Computed values

IrCo2 in P3m1 / MACE-MPA-0 (machine-learned potential) / ΔH$_f$: 0.04 eV/atom
Eu2SmPt7Sb4 in C2/m / PBE+U / ΔH$_f$: -0.76 eV/atom
PbZrO$_2$Se in P4/mmm / DFT-LDA / ΔH$_f$: -2.10 eV/atom
CdVO$_3$ in Cmcm / DFT (r2SCAN) / ΔH$_f$: -2.12 eV/atom
ordered In$_{0.75}$Al$_{0.25}$ in I4/mmm / DFT (PBE) / ΔH$_f$: 0.12 eV/atom
TiSnS3Se in P3m1 / PBE+D3(BJ) / ΔH$_f$: -0.89 eV/atom
CdF$_2$ (cadmium fluoride) in P4$_2$/mnm / PBE+D4 / ΔH$_f$: -2.19 eV/atom [expt.: CdF2 (Fm-3m): formation enthalpy = -700 kJ/mol (298 K, thermochemical tables)]
ordered Ge$_{1.5}$Sn$_{1.5}$C in R3m / PET-OMat-S (machine-learned potential) / ΔH$_f$: 0.46 eV/atom
WTaS$_2$Te$_2$ in Pm / r2SCAN+rVV10 (remark: doubtful: it includes the strain energy of another functional's geometry) / ΔH$_f$: -0.60 eV/atom
Li$_4$V$_3$Mn$_3$O$_{12}$ in F222 / PBE+U / ΔH$_f$: -2.27 eV/atom
ordered In$_{0.5}$Ga$_{0.25}$Al$_{0.25}$P in R3m / DFT-LDA / ΔH$_f$: -0.35 eV/atom
MgIn$_2$GeO$_6$ in P$\bar{6}$m2 / DFT (r2SCAN) / ΔH$_f$: -1.94 eV/atom
Lu$_2$GaAlS$_5$O in Cm / DFT (PBEsol) / ΔH$_f$: -1.58 eV/atom
Ru$_2$RhNiAl$_4$ in R$\bar{3}$m / SCAN (remark: doubtful: it includes the strain energy of another functional's geometry) / ΔH$_f$: -0.99 eV/atom
Hf$_2$ZrSnO$_8$ in P$\bar{4}$m2 / DFT (PBE) (remark: doubtful: it includes the strain energy of another functional's geometry) / ΔH$_f$: -2.92 eV/atom
ZrSeTe, sheet / DFT (PBEsol) / ΔH$_f$: -1.09 eV/atom
Sr$_2$ZrNbO$_6$ in P4/mmm, initial symmetry P4mm / MACE-MPA-0 (machine-learned potential) / ΔH$_f$: -3.11 eV/atom
Bi$_2$SbS$_3$ in P$\bar{3}$m1 / PET-OMat-S (machine-learned potential) / ΔH$_f$: -0.05 eV/atom
Fe$_{15}$Co in Pm$\bar{3}$m / PET-OMat-S (machine-learned potential) / ΔH$_f$: -0.01 eV/atom
Ga$_2$NSb in Cm / DFT (PBEsol) / ΔH$_f$: -0.02 eV/atom
Ca$_2$ZrNbO$_6$ in I4/m / SevenNet-l3i5 (machine-learned potential) / ΔH$_f$: -2.92 eV/atom
Ta4AsBr in P4mm / DFT-LDA (remark: doubtful: it includes the strain energy of another functional's geometry) / ΔH$_f$: -0.24 eV/atom
rutile titanium dioxide in P4$_2$/mnm / TPSS / ΔH$_f$: -3.05 eV/atom [expt.: formation enthalpy = -943.9 kJ/mol (298 K, CODATA review of thermochemical data)]
TiCrC$_2$ in Fd$\bar{3}$m / DFT (PBE) / ΔH$_f$: -0.39 eV/atom